Computed values

Compound	Space group	Method	Remark	Highest optical phonon frequency at Γ [cm⁻¹]	observed
Sr2InTaO6	Fm-3m	r2SCAN	has imaginary modes; without LO-TO splitting	877	-
β-Na$_2$S$_2$	-	r2SCAN	without LO-TO splitting	450	highest zone-centre phonon = 450 cm⁻¹ (powder, Raman)